Calculated properties

Sc₃RuCoGa₄ (space group P3), substitutional Cd impurity at the Ga site (Cd_{Ga}) (4-fold site), 1 in 12 / HSE06 hybrid DFT / electronic density of states near the Fermi level (within about 0.4 eV) 0.405 states/eV per atom
Nb₅Cr (space group Cmmm), substitutional Zr impurity at the Nb site (Zr_{Nb}) (site 2 of 3), 5% Zr / HSE06 hybrid DFT (remark: doubtful: this method may have relaxed the cell to another structure than the given one) / electronic density of states near the Fermi level (within about 0.4 eV) 0.853 states/eV per atom
MgSc3Zn (space group Cmcm), (010) surface, 9.5 Å film / HSE06 hybrid DFT (remark: doubtful: it includes the strain energy of another functional's geometry) / γ_surf 1.33 J m-2
La2Au4CuGa3 (space group P-4m2), Ni substituting for Au (site 2 of 3), 1 in 16 / r2SCAN meta-GGA / electronic density of states near the Fermi level (within about 0.4 eV) 0.540 states/eV per atom
Fe₃PtNi₂, slab cut parallel to the (110) plane, about 7 Å thick (on the ordered crystal's own axes), with Mn for the outermost Fe / r2SCAN meta-GGA / electronic density of states near the Fermi level (within about 0.2 eV) 0.663 states/eV per atom / DOS spin polarization near EF -49.27 % / largest on-site spin moment 4.169 μ_B
lithium azide (LiN3) (space group C2/m), (010) surface, 9.9 Å film / optB86b-vdW / electron affinity (EA) 2.04 eV
ErTiSi (space group P4/nmm) / HSEsol / electronic density of states near the Fermi level (within about 0.2 eV) 0.403 states/eV per atom / DOS spin polarization near EF 42.91 % / largest on-site spin moment 3.131 μ_B [measured: ordered moment = 8.4 μB (for Er, give or take 0.5, at 2 K, by neutron diffraction, on a powder)]
CrFe₂Al (110) surface (space group P4/mmm), 5.9 Å film / PBEsol+DMFT / calculated bandgap energy 0.00 eV
Hf₂TiS₆, neutral vacancy on the S sublattice (V_{S}) in a sheet, 36-atom cell / r2SCAN meta-GGA / vertical height h between the lowest and highest atoms 3.068 Å / average outward displacement of the defect's nearest neighbors 0.397 Å / displacement d_max of the most displaced host atom 0.410 Å
YCuO₃ (space group Pbcm) / HSE06 hybrid DFT / a 3.753 Å / b-axis length 12.20 Å / cell length c 5.256 Å / calculated density 5.534 g cm⁻³ / average distance from each atom to its closest neighbor 1.904 Å / smallest interatomic separation 1.792 Å
NiSbAs (100) surface (space group Pmn2₁), 9.3 Å film / HSE06 hybrid DFT (remark: doubtful: it includes the strain energy of another functional's geometry) / γ_surf 1.01 J m-2
HfZr₂NbN₄ (112̄0) surface (space group R3m), 7.9 Å film / HSE03 / calculated bandgap energy 0.00 eV
IrNi₅Zn₄ (101) surface (space group P4/mmm), 10.4 Å film / vdW-DF2 (remark: doubtful: it includes the strain energy of another functional's geometry) / γ_surf 1.15 J m-2
Ir₂Ni₄In₂C (space group P4/mmm), neutral In-on-Ir antisite (In_{Ir}), 36-atom cell, from the pure elements / PET-OMAD-S (machine-learned potential) / E_form 1.09 eV
Mn₈N (space group Fm3̄m), substitutional P impurity at the N site (P_{N}), 1 in 4 / PBEsol+DMFT / largest paramagnetic-state d-shell local moment at long times 3.604 μ_B / maximum instantaneous local moment of a d shell 3.749 μ_B
TaNbAgS₄ (space group P3m1), nanosheet, 1 layer / DFT-LDA / electronic density of states near the Fermi level (within about 0.2 eV) 0.387 states/eV per atom
MnFeCoPd (110) surface (space group P4mm), 3.8 Å film / DFT (PBEsol) / average distance from each atom to its closest neighbor 2.396 Å / film thickness (nucleus to nucleus) 2.006 Å / smallest interatomic separation 2.237 Å
Hf₄SiP (space group P4/mcc), substitutional Ta impurity at the Hf site (Ta_{Hf}), 1 in 16 / PET-OMat-S (machine-learned potential) / substitution energy 0.39 eV
Pt₄Pd₄Bi (100) surface (space group I4/mmm), 4.2 Å film / HSE06 hybrid DFT (remark: doubtful: it includes the strain energy of another functional's geometry) / γ_surf 1.66 J m-2
Co₄Ga₃Sn (space group R3̄m) / PBEsol+DMFT / largest paramagnetic-state d-shell local moment at long times 0.350 μ_B / maximum instantaneous local moment of a d shell 1.383 μ_B
Sc₆Sn₂O (space group P3̄m1), neutral H in an interstitial position (Hᵢ), 27-atom cell / SCAN / electronic density of states near the Fermi level (within about 0.4 eV) 1.023 states/eV per atom
Rb2HOBr (space group P21/m), (010) surface, 8.8 Å film / DFT-LDA / ionization energy 5.02 eV
Co₂FeSi (space group Pm3̄m) / MS-PBEl (remark: doubtful: it includes the strain energy of another functional's geometry) / enthalpy of formation -0.39 eV per atom [measured: Co2FeSi (Fm-3m): formation enthalpy = -154 kJ/mol (powder, 298 K, high-temperature direct synthesis calorimetry)]
NiAlS₂ (space group I4̄2d) / DFT (PBEsol) / electronic density of states near the Fermi level (within about 0.4 eV) 0.603 states/eV per atom / DOS spin polarization near EF -48.54 % / Voigt–Reuss–Hill shear modulus 26.54 GPa / isotropic Young's modulus in the Voigt–Reuss–Hill (VRH) scheme 73.05 GPa / stiffness matrix element C11 114.4 GPa / stiffness matrix element C12 92.82 GPa
beta-Nb₂C / rev-vdW-DF2 / electronic density of states near the Fermi level (within about 0.4 eV) 0.501 states/eV per atom
PtPdTe₂Se₂ (010) surface (space group Pc), 6.5 Å film / DFT (PBEsol) / electron affinity (EA) 4.66 eV
Zr₃NbTa₂Au₄ (space group Amm2) / HSE06 hybrid DFT / V/N 18.9 Å³ per atom
Rb₃AuI₂ (100) surface (space group I4/mmm), 5.1 Å film / PET-MAD-S 1.6+D3(BJ) (machine-learned potential) / γ_surf 0.25 J m-2
MnCoSe₂ (space group P4̄m2), nanosheet, 4 layers / rVV10 (remark: doubtful) / electronic density of states near the Fermi level (within about 0.2 eV) 0.941 states/eV per atom / DOS spin polarization near EF -7.50 % / largest on-site spin moment 2.548 μ_B
NpO₂ (110) surface (space group Fm3̄m), 3.8 Å film / DFT (PBEsol) (remark: doubtful) / work function φ 3.22 eV
Sc6S5 (space group C2/m), (110) surface, 10.3 Å film / HSE06 hybrid DFT / work function φ 2.91 eV
AgAuSn₂Sb₂ (space group P4̄m2) / MACE-MPA-0 (machine-learned potential) / compression modulus 57 GPa